SnPbO2 [No. 11], 2 + 2 superlattice
functional: rev-vdW-DF2
volume: 19.2 Å³/atom

TaNb2Mo3 [Cmmm]
functional: GGA-PBEsol
volume: 16.3 Å³/atom

CaMgNbN3 [No. 5]
functional: GGA-PBEsol
volume: 13.8 Å³/atom

ordered Co3Al0.5Ga0.5 [No. 123], 1 + 1 superlattice
functional: GGA-PBEsol
volume: 11.1 Å³/atom

LuScMn2Ru2Si2Ge2 [No. 3], 2 + 2 superlattice
functional: r2SCAN meta-GGA
volume: 16.1 Å³/atom

Fe6Sc2N [No. 123]
functional: GGA-PBEsol
volume: 11.6 Å³/atom

C15 YAl2
functional: MACE-MPA-0 (machine-learned potential)
volume: 20.4 Å³/atom

A15 Mo3Sn [Pm-3n]
functional: r2SCAN meta-GGA
volume: 16.5 Å³/atom

CsPbAs [No. 160]
functional: LAK
volume: 40.5 Å³/atom

ZrSnS2Te2 [No. 9]
functional: SevenNet-l3i5 (machine-learned potential)
remark: doubtful: it relaxed to a cell whose proportions differ from the given one's by over 8%
volume: 32.0 Å³/atom

2H delafossite CuGaO2
functional: GGA-PBEsol
volume: 10.9 Å³/atom
experimental value: CuGaO2 (R-3m): volume = 11.32 Å³/atom (diffraction)

ZrCuGa [No. 194]
functional: DFT-LDA
volume: 15.7 Å³/atom